InKTe₂ [No. 140] by r2SCAN+rVV10 => average volume per atom 34 Å³/atom [experiment: volume = 33.78 Å³/atom (296 K, diffraction)]
As₂In₃P [No. 156], wavelength: 850, thickness: 1500, diameter: 30, bias: 3, gap: HSE06, bands: hse06 by AMSET (on HSE06's bands) => μ_e in the photodiode 6952.7 cm²/Vs, mobility μ_p of holes in the photodiode material 282.5 cm²/Vs
Cr₃Cs₂Hf₄O₂₄Si₃ [No. 5] by r²SCAN => K_0 88 GPa
PtSbAs [P213] by r²SCAN => ΔE_f -0.5 eV per atom
AlSb [Pa-3] by r2SCAN+rVV10 => theoretical bandgap 0.3 eV [experiment: AlSb (sphalerite, F-43m): band gap = 1.6 eV (298 K)]
As₂MgO₆ [No. 162] by HSE06 => theoretical min. direct gap 5.62 eV, theoretical band-gap energy (incl. SOC) 5.47 eV, ρ_calc 5.02 g/cm^3, decomposition energy ΔE_d (compound minus competing phases) -38 meV per atom
LiZrSe2 [I41/amd], (100) surface by r²SCAN => vacuum work function 3.5 eV
InIr₂S₄ [No. 227] by HSE06 => theoretical bandgap 0.0 eV
Mn₄N₅Zn [No. 87], compare: mixture by LDA => volume in the local-density approximation 8.36 Å³/atom, energy of formation ΔE_f (DFT-LDA) -0.279 eV per atom, largest atomic magnetic moment in the local density approximation 2.38 μ_B
CoSiV [No. 216], carriers: holes by full matrix elements in PBEsol, on HSE06's bands => full-matrix-element hole mobility 58 cm²/Vs
B₁₅BeCrDy₄Mn₃ [No. 6] by r²SCAN => rigidity modulus 192 GPa, Young's modulus of elasticity 429 GPa
MoO₆V₃ [No. 146] by r2SCAN+U (remark: without LO-TO splitting) => highest phonon wavenumber at q = 0 (without LO–TO splitting) 655 cm^-1
CsN₆TaW₂(100) surface [No. 88] by r²SCAN (remark: perhaps lowered by a distortion) => surface energy 0.8 J/m2
GeSn₂ [No. 141] by r²SCAN => K_0 50 GPa
Lu₂O₇Pb₄ [No. 4] by r²SCAN => magnetization M 0.0 μB per atom
CaO₆Ta₂ [No. 162], gap: HSE06, wavelength: 589, thickness: 500 by r²SCAN => theoretical E_P at the smallest direct gap 0.24 eV
Al₃GeN₅Zn [No. 4] by r²SCAN => magnetization M 0.0 μB per atom
CCaN₂Nb₂ [No. 194] by anisotropic Eliashberg theory in PBEsol => T_c (aniso. Eliashberg) 3.0 K
WAlP2S [P-3m1] by rev-vdW-DF2 => ρ_calc 5.52 g/cm^3, decomposition energy ΔE_d (compound minus competing phases) 67 meV per atom
AlNTi₂ [No. 194] by r2SCAN, from the Fermi surface => average Drude plasma frequency 3.95 eV
ordered In₁.₅Al₀.₅S₃ [No. 141] by r²SCAN => ρ_calc 4.15 g/cm^3, cohesive energy (E_coh) 3.72 eV per atom
NSbZr₂ [No. 194] by r²SCAN => ρ_calc 7.55 g/cm^3, cohesive energy (E_coh) 5.91 eV per atom, DOS at the Fermi level 0.403 per eV per atom
AlGa₂P₃ [No. 156] by full matrix elements in PBEsol, on HSE06's bands => full-matrix-element hole mobility 200 cm²/Vs
Nb₄Pb₃Te [No. 129] by r2SCAN+rVV10 => ΔE_f -0.1 eV per atom
FO₄Tm₃ [No. 166] by HSE06 (remark: 4f levels left out) => theoretical bandgap 6.0 eV
Mg₂O₄Ru(100) surface [No. 227] by r²SCAN => vacuum work function 5.6 eV
AlCaNiO₆Pr [No. 146] by r²SCAN (remark: 4f levels left out) => theoretical bandgap 1.1 eV
FO₃V₂ [No. 63] by Boltzmann equation in the hybrid HSE06 (remark: without scattering by spins) => max-to-min anisotropy ratio of the phonon thermal conductivity at 300 K from HSE06 BTE calculations 1.99, smallest principal value of the HSE06 BTE lattice thermal conductivity tensor at 300 K 12.31 W/(m·K), directionally averaged HSE06 κ_L at 300 K 19.46 W/(m·K)
GaK₂Sn₄Tl [No. 9], temperature: 600, bands: hse06, carriers: holes, doping: 19 by AMSET without the carriers' screening of phonons (r2SCAN's bands fitted to HSE06's, with spin-orbit coupling) => p-type Seebeck coefficient S (10¹⁹ cm⁻³, 600 K, AMSET) 338 μV/K, maximum p-type power factor at 600 K from AMSET 46.5 μW/(cm K²), maximum p-type power factor along the best axis at 600 K from AMSET 71.6 μW/(cm K²), thermoelectric power factor (PF) anisotropy ratio, best/worst axis, with hole doping optimized for the best axis (AMSET, T = 600 K) 2.4, peak p-type ZT at 600 K with an assumed lattice thermal conductivity 1.35
AlN₄Sc₄ [No. 139] by r²SCAN => ρ_calc 4.07 g/cm^3, decomposition energy ΔE_d (compound minus competing phases) 81 meV per atom, cohesive energy (E_coh) 6.20 eV per atom, DOS at the Fermi level 0.21 per eV per atom
AuY [No. 63] by r²SCAN => spin polarization of the current (negative for minority spin) 0.00 %, min. plasma freq. over all directions 3.45 eV, max. eigenvalue of the ω_p tensor 4.11 eV, resistivity–MFP product 15.9 10⁻¹⁶ Ω m², ρλ along the best axis 13.9 10⁻¹⁶ Ω m², worst-axis ρλ product 18.1 10⁻¹⁶ Ω m²
AuHgKSnTe₄ [No. 5] by HSE06 => theoretical bandgap 1.4 eV